Calculated properties

Formula & Space group & System & Functional & Remark & Result & lab value \\
\hline
LaY$_{5}$AsP$_{5}$ & P1 & - & DFT-r2SCAN & - & density of states within about 0.4 eV of the Fermi level 0.085 states/eV per atom; energy of mixing from LaY5As6 and LaY5P6 in the C2/m structure 2.239 meV/atom & - \\
Sc$_{4}$AgCu$_{2}$Ga & R$\bar{3}$m & - & DFT-r2SCAN & - & lattice constant a 4.680 Å; lattice constant c 23.01 Å & - \\
ordered Hf$_{0.2}$Ti$_{0.8}$N & I4/mmm & - & MACE-MPA-0 (machine-learned potential) & - & shear modulus (Hill average) 150.2 GPa; Young's modulus (Hill average) 374.8 GPa; elastic constant C11 465.6 GPa; elastic constant C12 188.4 GPa; elastic constant C13 118.0 GPa; elastic constant C33 456.8 GPa & Hf0.2Ti0.8N (alloy, Fm-3m): Young's modulus 447 GPa (film, Berkovich nanoindentation) \\
Ag$_{5}$Cu$_{2}$ & R$\bar{3}$m & In substituting for Ag (site 1 of 3), on 1 of 20 sublattice sites & DFT-PBEsol & doubtful & density of states within about 0.4 eV of the Fermi level 0.258 states/eV per atom & - \\
Hf2CoAu & P21/m & (100) surface, 10.0 Å film & DFT-PBEsol & - & surface energy 1.88 J/m² & - \\
Mo$_{5}$RuPtAl & Pmm2 & - & DFT-PBEsol & - & density of states within about 0.4 eV of the Fermi level 0.616 states/eV per atom & - \\
K$_{2}$CdSiTe$_{4}$ & - & (100) film, ≈13-Å-thick layer, indices in the ordered crystal's lattice basis & DFT-r2SCAN & - & ionization potential 5.55 eV & - \\
CdAt$_{2}$ & R$\bar{3}$m & sheet, layer count 1 & DFT-PBEsol & - & electron affinity 3.90 eV & - \\
As$_{14}$In$_{2}$Te$_{19}$ & P1 & intermediate pair & r²SCAN+D3(BJ) & doubtful: it includes the strain energy of another functional's geometry & interaction energy of the pair (negative for attraction) -0.095 eV & - \\
Cu2MnSiS4 & I-42m & Al substituting for Si, 1 in 5 & DFT (LDA) & - & calculated widest gap near the Fermi level 0.580 eV; calculated gap between filled and empty levels 0.000 eV & - \\
BaRh$_{3}$Ge$_{2}$ & Imma & Ga substituting for Ge, on 1 of 12 sublattice sites & HISS & - & density of states within about 0.4 eV of the Fermi level 0.299 states/eV per atom & - \\
BeZn$_{3}$Se$_{4}$ & P$\bar{4}$3m & P substituting for Se, on 1 of 16 sublattice sites & DFT-r2SCAN & - & lattice constant a 5.524 Å; mean distance from the doped site to its 4 nearest neighbours 2.264 Å; change in volume per atom -0.861 % & - \\
Rh$_{3}$Ni & I4/mmm & (100)-oriented surface, 7.4 Å thick layer & DFT-HSE06 & doubtful: it includes the strain energy of another functional's geometry & surface energy 2.32 J/m² & - \\
TaMoSe$_{4}$ & Pmma & sheet, 2 ML & OFR2 & - & work function 5.46 eV & - \\
CrAl7 & Fm-3m & neutral N interstitial, 32-atom cell & MS1 & doubtful & net spin moment of the cell 13.36 μB & - \\
Li2ZnGeO4 & Pmn21 & (110) surface, 8.2 Å film & vdW-DF2 & - & calculated band gap 2.99 eV & - \\
La$_{3}$Se$_{2}$S & P$\bar{3}$m1 & neutral vacancy on the La sublattice (next to 6 Se), 24-atom supercell, elemental reference states & DFT-PBEsol & - & formation energy 2.20 eV & - \\
orthorhombic sodium fluoborate & - & (100)-oriented surface, 10.2 Å thick layer & HSE06@PBE & - & calculated band gap 10.15 eV & - \\
CaFeGaO$_{4}$ & Cmcm & - & PBEsol+DMFT & - & largest lasting moment of a d shell in the paramagnet 4.690 μB; largest instantaneous moment of a d shell 4.719 μB & - \\
SrPbSe$_{2}$ & R$\bar{3}$m & (11$\bar{2}$0)-oriented surface, 4.4 Å thick layer & DFT (LDA) & - & electron affinity 2.40 eV & - \\
Ag$_{3}$Te$_{2}$ & P$\bar{4}$2$_{1}$m & - & DFT-r2SCAN & - & density of states within about 0.2 eV of the Fermi level 0.778 states/eV per atom & - \\
barium disilicide & P4$_{3}$32 & Eu substituting for Ba, on 1 of 8 sublattice sites & SevenNet-0 (machine-learned potential) & - & substitution energy -0.01 eV & - \\
ScTi$_{3}$In$_{3}$ & P6$_{3}$/m & (0001)-oriented surface, 11.7 Å thick layer & HISS & doubtful: it includes the strain energy of another functional's geometry & surface energy 1.26 J/m² & - \\
CuSbTe & Pnma & Fe substituting for Cu, on 1 of 8 sublattice sites & r²SCAN+rVV10 & doubtful: the moment doesn't fit the electron count, so bands are partly filled on this k-mesh & net spin moment of the cell 2.783 μB; largest spin moment on one atom 2.834 μB & - \\